formula & symmetry & case & experiment & functional & remark & result \\
\hline
CoAs2O6 & P-31m & (10-11) surface, 9.1 Å film & - & DFT-PBEsol & not the ground state & highest spin magnetic moment among all atomic sites 2.566 μB \\
Mo2Ru2CN & Pm & V_Ru[0] defect (next to 1 C and 2 N), 36-atom cell, from the pure elements & - & DFT-PBEsol & doubtful: it relaxed to a cell whose proportions differ from the given one's by over 8% & formation energy 1.29 eV \\
ordered ScAs0.5Sb0.5 & P63/mmc & Li_i[0] defect, 32-atom cell & - & DFT-PBEsol & - & density of states N(E) averaged over approximately EF ± 0.4 eV 0.356 states/eV per atom \\
Cs2MoOBr5 & I4mm & (100) face, 11.2 Å film & - & r2SCAN+D3(BJ) & - & magnetization M 0.11 μ_B/atom \\
Ca5InSi2 & Fmmm & In_Si[0] defect, 32-atom cell, from the pure elements & - & DFT (r2SCAN) & - & formation energy 0.56 eV \\
Sc3Rh2Ag & P4/mmm & - & - & DFT (r2SCAN) & doubtful: the k-mesh, or the interpolation on it, may be too coarse & density of states N(E) averaged over approximately EF ± 0.2 eV 0.463 states/eV per atom \\
CaMg2Cu4 & I4/mmm & V_Cu[0] defect, 28-atom cell & - & DFT-PBEsol & - & density of states N(E) averaged over approximately EF ± 0.4 eV 0.387 states/eV per atom \\
YMn2B2 & I4/mmm & V_Mn[0] defect, 25-atom cell & - & DFT-PBEsol & - & density of states N(E) averaged over approximately EF ± 0.4 eV 0.766 states/eV per atom; spin polarization ratio near the Fermi energy -2.48 %; net spin magnetic moment per cell 0.546 μB; highest spin magnetic moment among all atomic sites 0.319 μB \\
W2Rh9Ga & P4/mmm & In_Ga defect, 1 in 4 & - & DFT-PBEsol & - & substitutional energy 0.59 eV \\
HfTaC2 & P4/nmm & (101) face, 9.0 Å film & - & SevenNet-l3i5 (machine-learned potential) & - & E_surf 3.38 J m-2 \\
Hf3Ta3NbC7 & P1 & Nb_Hf[0] defect (site 1 of 3), 28-atom cell, from the pure elements & - & MACE-MPA-0 (machine-learned potential) & - & formation energy 1.05 eV \\
Ti3Ru4Al & Pmmm & - & - & r2SCAN+SOC & - & density of states N(E) averaged over approximately EF ± 0.4 eV 0.387 states/eV per atom \\
ZrTaCo3Ni & R3m & - & - & DFT-PBEsol & doubtful & magnetization M 0.05 μ_B/atom \\
ordered In0.4Al0.6P0.6Sb0.4 & R3m & (11-20) face, 8.3 Å film & - & hybrid DFT (HSE06) & doubtful: it includes the strain energy of another functional's geometry & E_surf 0.49 J m-2 \\
IrNi2 & I4/mmm & (001) face, 10.3 Å film & - & HSE12 & - & theoretical band gap 0.00 eV \\
ordered In0.8Al0.2P0.4Sb0.6 & P1 & V_P[0] defect (next to 4 In), 30-atom cell, from the pure elements & - & SOGGA11 & doubtful: it includes the strain energy of another functional's geometry & formation energy 1.13 eV \\
K2AgVSe4 & Fddd & - & a = 5.972, b = 13.302, c = 23.099 Å (diffraction, on the paper's own axes) & hybrid DFT (HSE06) & doubtful: a label or description may not fit the structure that was computed & lattice constant a 13.58 angstrom; lattice parameter b 6.035 angstrom; c lattice constant 13.50 angstrom \\
Pb4SnS4Se & Cm & V_S[0] defect (site 1 of 4), 30-atom cell, from the pure elements & - & hybrid DFT (HSE06) & doubtful: it includes the strain energy of another functional's geometry & formation energy 2.26 eV \\
NbSe2Cl2 & P-1 & - & - & r2SCAN+D3(BJ)-ATM & - & theoretical band gap 1.21 eV \\
Tl4ZrTe4 & C2/m & (110) face, 4.0 Å film & - & HISS+SOC & - & theoretical band gap 1.23 eV \\
Rh3NiGa2 & P-3m1 & (11-20) surface, 8.4 Å film & - & DFT (r2SCAN) & - & theoretical band gap 0.00 eV \\
V2CSi & P63/mmc & Si_V[0] defect, 32-atom cell & - & DFT (r2SCAN) & - & average displacement of first-nearest-neighbor atoms away from the defect site -0.024 angstrom; greatest distance moved by any host atom 0.077 angstrom \\
Ga4AlN2As3 & R3m & neutral As vacancy (site 2 of 3), 30-atom cell & - & DFT-PBEsol & doubtful: it relaxed to a cell whose proportions differ from the given one's by over 8% & density of states N(E) averaged over approximately EF ± 0.4 eV 0.190 states/eV per atom \\
triclinic iridium ditelluride & P-1 & - & a = 3.955, b = 6.654, c = 14.434 Å (low-temperature triclinic stripe phase, 220 K, x-ray diffraction, on the paper's own axes) & DFT (r2SCAN) & - & lattice constant a 3.989 angstrom; lattice parameter b 6.833 angstrom; c lattice constant 14.60 angstrom \\
FePd6Zn5 & C2/m & He_i[0] defect, 24-atom cell & - & BEEF-vdW & - & density of states N(E) averaged over approximately EF ± 0.4 eV 0.389 states/eV per atom; spin polarization ratio near the Fermi energy -38.11 %; net spin magnetic moment per cell 6.673 μB; highest spin magnetic moment among all atomic sites 3.012 μB \\
PtGeS2Se & C2/m & neutral S vacancy (2-fold site), 30-atom cell & - & HSE03 & doubtful & theoretical largest spacing between adjacent energy levels near the Fermi level 0.721 eV \\
Y2ScRh3 & P4/mmm & (110) surface, 9.3 Å film & - & WC & - & electron work function 3.20 eV \\
TiTa2Ru5Al2 & P4/mmm & (110) surface, 8.7 Å film & - & MACE-MPA-0 (machine-learned potential) & - & E_surf 2.15 J m-2 \\
ordered Ga0.2Al0.8N & I-4 & (100) face, 10.4 Å film & - & rev-vdW-DF2 & - & E_vac − E_CBM 5.19 eV \\
Ti2MoFe & P4/mmm & - & - & DFT-PBEsol & without LO-TO splitting & highest optical phonon frequency at Γ 327 1/cm \\
GeBiTe3 & P21/m & 2D form, 1 layer & - & rVV10 & - & E_form 0.00 eV per atom \\
Mg3AuZn2 & P4/mmm & (110) face, 7.0 Å film & - & WC & doubtful & density of states N(E) averaged over approximately EF ± 0.2 eV 0.403 states/eV per atom \\